DFT results

Nb3Sb [Pm-3n, no. 223] by MS1 => volume 18 Å^3/atom; vs measured: volume = 18.19 Å³/atom (diffraction)